At the MACE-MPA-0 (machine-learned potential) level, rhombohedral Al2BiScO6 in R3 shows a volume of 10.8 Å³ per atom.
At the GGA-PBE level, trigonal Pt3TeSe5 in P3m1 shows a density of states within about 0.4 eV of the Fermi level of 0.294 states/eV per atom.
At the PBE+D3(BJ) level, an ultrathin sheet of trigonal HfSTe in P3m1 (1 monolayer) shows a cleavage energy of 0.43 J/m².
According to GGA-PBEsol, a CoPtO2 delafossite(11-20) slab (thickness t = 8.4 Å) has a surface energy of 1.91 J/m².
According to GGA-PBEsol, a Sn atom occupying an Al lattice site (Sn_Al) in MoSi2-type Al2Fe in I4/mmm (1 out of 18) has a substitution energy of 1.50 eV.
According to GGA-PBEsol, WGeSi in C2/m has a lattice constant a of 8.639 Å, a lattice constant b of 3.258 Å, a lattice constant c of 6.520 Å, a density of 11.12 g/cm³, a mean distance to the nearest neighbour of 2.635 Å and a β of the conventional cell of 112.1 °.
At the GGA-PBEsol level, InGaSc2Al2N6 in Cm (remark: doubtful: the cell and its end members may not have kept one structure) shows an energy of mixing from InGaAl4N6 and InGaSc4N6 in the Cm structure of 60.06 meV/atom.
According to GGA-PBE, a slab cut parallel to the (10-10) plane of zinc oxide (ZnO) (~14 Å thick) has a lattice constant a of 3.280 Å, a lattice constant b of 5.294 Å, a mean distance to the nearest neighbour of 1.952 Å and a height between the outermost atoms of 12.28 Å.
At the vdW-DF level, a sheet of Ge2SSe in Pmc21 (2 layers) (remark: doubtful) shows an electron affinity of 3.41 eV.
According to r²SCAN, a slab cut parallel to the (100) plane of IrTiO4 (thickness ≈ 10 Å, indexed as {110} in the underlying tetragonal cell) has a work function of 5.99 eV.
According to LDA, a neutral Te vacancy (site 2 of 4) in SnGe4STe4 in P1 (30-atom cell) has a computed gap between filled and empty levels of 0.000 eV.
According to PET-OMat-S (machine-learned potential), tetragonal RuTaN in P4/nmm has a formation energy of -0.64 eV per atom.
According to HSE06@PBE, a neutral Bi-site vacancy (V_Bi) in demicheleite-(I) (bismuth sulfoiodide) in Pnma (24-atom simulation cell) has a computed widest gap near the Fermi level of 1.016 eV, a computed gap between filled and empty levels of 0.539 eV, a net spin moment of the cell of 1.001 μB and a largest spin moment on one atom of 0.121 μB. When undoped BiSI (Pnma) is measured, the band gap is 1.5 eV (powder, room-temperature diffuse reflectance).
At the GGA-PBE level, the (110) surface of zinc-blende BP in F-43m (8.0 Å film) shows an electron affinity of 5.12 eV.
According to HSE06, orthorhombic ordered In0.4Al0.6P in Imm2 has a computed smallest direct gap of 1.931 eV.
At the PET-MAD-S 1.6+D3(BJ) (machine-learned potential) level, In2Sc5N7 in C2/m shows a volume of 11.5 Å³ per atom.